DFT results

LiCu2Ga4 [P4/mmm, No. 123]
functional: GGA-PBEsol
phonon-limited resistivity at 300 K along the best direction: 7.19 μΩ cm
ratio of the highest to the lowest resistivity by direction: 1.39
phonon-limited resistivity at 77 K by Ziman's formula: 1.46 μΩ cm
rise of the phonon-limited resistivity with temperature at 300 K: 0.355 % per K
Drude lifetime of the electrons at 300 K: 10.4 fs
plasma energy in PBEsol: 7.72 eV

monoclinic AlNbO4 [C2/m], temperature: 300
functional: HSE
lattice thermal conductivity in its best direction at 300 K by the Boltzmann equation in HSE06: 21.73 W/(m K)
mean lattice thermal conductivity with one isotope of each element at 300 K by the Boltzmann equation in HSE06: 17.40 W/(m K)
share of the heat-carrying phonons' scattering that is by four-phonon collisions at 300 K by the Boltzmann equation in HSE06: 3.1 %
free path beyond which half of the heat is carried at 300 K by the Boltzmann equation in HSE06: 75.2 nm
lattice thermal conductivity along a at 300 K by the Boltzmann equation in HSE06: 15.08 W/(m K)
lattice thermal conductivity along b at 300 K by the Boltzmann equation in HSE06: 21.73 W/(m K)
measured: thermal conductivity 2 W/(m K) (polycrystal, 90.6% dense, 298 K, laser flash with DSC heat capacity)

Zn2Ge3O8 [P63mc]
functional: r2SCAN+U
bulk modulus: 175 GPa

Sc3Ni4Si4 [Immm, No. 71], start: r²SCAN
functional: G0W0@r2SCAN
quasiparticle weight Z at the Fermi level by G0W0 from r2SCAN: 0.66
narrowing of the bands at the Fermi level by G0W0 from r2SCAN: 3 %
occupied bandwidth by G0W0 from r2SCAN: 6.63 eV

Cu2CdGeSe2S2 [C2]
functional: BSE on r2SCAN
linear dichroism of the S K edge: 0.33 Mb
depth of the S K edge's first peak under the conduction band by the Bethe-Salpeter equation: -0.2 eV

Th2NiC2 [I4/mmm, No. 139]
functional: isotropic Eliashberg theory in PBEsol
superconducting temperature by isotropic Eliashberg theory: 0.0 K

NbSiO4 [I41/amd, No. 141]
functional: r²SCAN
free path beyond which half of the heat is carried at 300 K by the Boltzmann equation in r2SCAN: 56.0 nm
share of the heat-carrying phonons' scattering that is by four-phonon collisions at 300 K by the Boltzmann equation in r2SCAN: 5.5 %

chalcopyrite AgInTe2
functional: r2SCAN+rVV10
lattice thermal conductivity along a at 300 K by the Boltzmann equation in r2SCAN: 1.54 W/(m K)
lattice thermal conductivity along b at 300 K by the Boltzmann equation in r2SCAN: 1.54 W/(m K)
lattice thermal conductivity along c at 300 K by the Boltzmann equation in r2SCAN: 1.65 W/(m K)
free path beyond which half of the heat is carried at 300 K by the Boltzmann equation in r2SCAN: 97.8 nm
mean lattice thermal conductivity with one isotope of each element at 300 K by the Boltzmann equation in r2SCAN: 1.58 W/(m K)
share of the heat-carrying phonons' scattering that is by four-phonon collisions at 300 K by the Boltzmann equation in r2SCAN: 35.5 %
measured: thermal conductivity 1.55 W/(m K) (chalcopyrite), thermal conductivity 0.015 W/(cm K) (chalcopyrite)

Tc2Ge [Pnma]
functional: r²SCAN
density: 10.40 g/cm³
energy above competing phases: 149 meV/atom
cohesive energy: 5.44 eV/atom
states at Fermi level: 0.77 per eV per atom

CsMgPdF5 [Imma, No. 74]
functional: r2SCAN+rVV10
formation energy: -2.81 eV per atom

ZrNiAl-type LaPdSn
functional: r²SCAN
formation energy: -0.99 eV per atom

Y3Sb5O12 [I-43m, No. 217]
functional: r²SCAN
lattice thermal conductivity along a at 300 K by the Boltzmann equation in r2SCAN: 1.67 W/(m K)
lattice thermal conductivity along b at 300 K by the Boltzmann equation in r2SCAN: 1.67 W/(m K)
lattice thermal conductivity along c at 300 K by the Boltzmann equation in r2SCAN: 1.67 W/(m K)
free path beyond which half of the heat is carried at 300 K by the Boltzmann equation in r2SCAN: 39.0 nm
mean lattice thermal conductivity with one isotope of each element at 300 K by the Boltzmann equation in r2SCAN: 1.80 W/(m K)
share of the heat-carrying phonons' scattering that is by four-phonon collisions at 300 K by the Boltzmann equation in r2SCAN: 7.1 %